Computed values

crystal  space group  case  functional  cell volume per atom [Å3/atom]  experiment
wurtzite InN  P63mc  -  GGA-PBEsol  15.5  volume = 15.39 Å³/atom (diffraction)
VB  Fm-3m  -  GGA-PBEsol  9.5  VB (Cmcm): volume = 9.16 Å³/atom (295 K, diffraction)
Pb2SeTe  R-3m  -  GGA-PBEsol  30.8  -
GaAlP2  P-4m2  P-4m2 order with 22% unlike pairs  SevenNet-l3i5 (machine-learned potential)  20.8  -